Calculated properties

Calculations on monoclinic LaSbO in P2_1/m with r²SCAN yield a bulk modulus of 66 GPa. With LDA, we obtain for the (001) surface of TiNb4Al in P4/mmm a surface energy of 2.1 J/m². With HSE06, we obtain for orthorhombic ordered Zr0.25Ti0.75O2 in C222 a volume of 12 Å³ per atom. With HSE06, we obtain for orthorhombic BaCdO2 in Pnma a computed least direct gap of 2.45 eV, a density of 6.93 g/cm³ and an energy above competing phases of -26 meV/atom. Experimentally, VN (Fm-3m) has a formation enthalpy of -52 kcal/mol (298 K). Calculations on WC-type VN with r²SCAN yield a formation energy of -1.4 eV per atom. In experiments on CaSnN2 (R-3m), the band gap is 2.3 eV (UV-vis diffuse reflectance). Calculations on orthorhombic CaSnN2 in Pca2_1 with HSE06 yield a computed band gap of 2.1 eV. With HSE06 with spin-orbit coupling where it matters, over all directions, we obtain for hexagonal ordered Ga0.5Al0.5Ge0.5Si0.5As in P6_3mc an electron effective mass of 0.36 electron masses. With r²SCAN0, of the electrons alone, at long wavelengths, we obtain for Tm2ZrO5 in C2/m a birefringence of 0.054 and a refractive index of 1.810. With r²SCAN, we obtain for trigonal Li5Cu2Ge2 in P-3m1 (spin-orbit: if heavy) a resistivity at 300 K of a square wire 8 nm wide in r2SCAN, with any correction for spin-orbit coupling of 19.8 μΩ cm. In experiments on ZnTa2O6 (Pbcn), the band gap is 4.36 eV. Calculations on orthorhombic ZnTa2O6 with HSE06 yield a computed band gap of 4.7 eV. Calculations on α-BeH2 in Ibam with r²SCAN yield a lattice thermal conductivity in its best direction at 300 K by the Boltzmann equation in r2SCAN of 16.98 W/(m K). With r²SCAN+rVV10, we obtain for rhombohedral KTiTe2 in R-3m a density of 4.78 g/cm³ and a cohesive energy of 3.74 eV/atom. Calculations on rhombohedral ordered WSe1.25S0.75 in R3m with r²SCAN yield an electronic permittivity of 11.38. With phonons alone in r²SCAN, at 300 K, we obtain for Zr2CS MAX phase (spin-orbit: if heavy) a phonon-limited resistivity at 300 K in r2SCAN, with any correction for spin-orbit coupling of 16.06 μΩ cm and a mean free path of electrons at 300 K in r2SCAN, with any correction for spin-orbit coupling of 19.7 nm. With PBEsol, we obtain for the (102) facet of tetragonal ScTiRu2 in P4/mmm a surface energy of 2.5 J/m². Measurements on Y2S3 (monoclinic, P21/m) find a band gap of 2.58 eV. With HSE06, we obtain for tetragonal Y2S3 in P-4m2 a computed least direct gap of 1.41 eV. Calculations on the (023) facet of orthorhombic Ta3Ge in Cmcm with r²SCAN yield a surface energy of 2.6 J/m². With r²SCANh, we obtain for Sr2HfZrSe2S4 in P21/c a magnetic moment of 0.0 μB per atom. Calculations on the (11-20) surface of Cs5SiAs3 in P-62m with r²SCAN yield a surface energy of 0.2 J/m². With r²SCAN, we obtain for tetragonal ZrGeTe in P4/nmm a formation energy of -0.9 eV per atom. Calculations on tetragonal BeSiN2 in P-4m2 (temperature: 300) with Boltzmann equation in r²SCAN yield a mean lattice thermal conductivity in r2SCAN at 300 K of 271.4 W/(m K), a lattice thermal conductivity in its worst direction at 300 K by the Boltzmann equation in r2SCAN of 172.84 W/(m K), a ratio of the best direction's lattice thermal conductivity to the worst's at 300 K by the Boltzmann equation in r2SCAN of 1.86, a mean width of the phonons, as a share of their frequency, at 300 K by the Boltzmann equation in r2SCAN of 0.13 % and a share of the lattice thermal conductivity that is tunnelling between modes at 300 K by the Boltzmann equation in r2SCAN of 0.03 %. Calculations on YZr2Co2NiSb3 in P3m1 with r²SCAN yield a lattice thermal conductivity in its best direction at 300 K by the Boltzmann equation in r2SCAN of 10.89 W/(m K). Measurements on Fe2O3 (haematite, R-3c) find a formation enthalpy of -824.2 kJ/mol (298.15 K). With r²SCAN+U, we obtain for Fe2O3 in I41/amd a formation energy of -1.6 eV per atom. Calculations on Si3(BO3)4 in I-43d with r²SCAN yield a magnetic moment of 0.0 μB per atom. With TASK, we obtain for tetragonal GeB4Se4 in I-4 a computed band gap of 2.0 eV. With r²SCAN, we obtain for rhombohedral AlTi4N5 in R-3m a density of 5.17 g/cm³, a cohesive energy of 6.44 eV/atom and a states at Fermi level of 0.307 per eV per atom. With r²SCAN, we obtain for trigonal In2Ga3O6N in P3m1 a shear modulus of 87 GPa and a Young's modulus of 226 GPa. Calculations on trigonal LiMgTiF6 in P312 with HSE06 yield a computed least direct gap of 3.37 eV. With r²SCAN, we obtain for tetragonal ordered BeSn0.5Ge0.5P2 in I-42m a lattice thermal conductivity in its best direction at 300 K by the Boltzmann equation in r2SCAN of 48.21 W/(m K) and a rise in the lattice thermal conductivity in r2SCAN at 300 K with one isotope of each element of 17.3 %. Calculations on tetragonal ordered Mg0.5Cd0.5SiAs2 in I-4 with r²SCAN yield a bulk modulus of 67 GPa. With r²SCAN, we obtain for orthorhombic CdBi2O in Pmna (wavelength: 633, thickness: 10) a yellowness b* of -1, a chroma C* of 1, a share of sunlight that a flat surface absorbs of 27 %, a transmittance of daylight through a film 10 nm thick of 19 %, a width of the hyperbolic range of photon energy of 0.00 eV and a contrast of the reflectance between polarisations at 633 nm of 10 points. Calculations on rhombohedral Sc3Zr5N8 in R-3m with r²SCAN yield a magnetic moment of 0.0 μB per atom.